First-principles data

## TeAsCl [#156], 2D slab, 1 layer thick
LDA+SOC results
remark: doubtful: it includes the strain energy of another functional's geometry
E$_f$: -0.3 eV atom⁻¹

## Zr$_3$TiSeTe$_7$ [#156], bismuth-for-tellurium substitution (site 6 of 7), substituted fraction x = 1/21
PBEsol results
density of states within about 0.4 eV of the Fermi energy: 0.489 states/eV per atom

## rubidium mercury bromide (RbHgBr$_3$) [#12], (001) surface plane, 5.1 Å thick layer
LDA results
remark: doubtful: it includes the strain energy of another functional's geometry
specific surface energy: 0.1 J/m²

## roquesite (copper indium sulfide), tantalum-for-copper substitution, substituted fraction x = 1/8
HSE06 results
remark: doubtful: the moment doesn't fit the electron count, so bands are partly filled on this k-mesh
theoretical largest energy gap near the Fermi level: 0.418 eV
theoretical energy gap between occupied and unoccupied states: 0.000 eV
total magnetization of the cell: 1.75 Bohr magnetons
maximum atom-resolved spin moment: 0.917 Bohr magnetons
experiment: undoped CuInS2 (chalcopyrite, I-42d): band gap 1.55 eV (single crystal, optical absorption)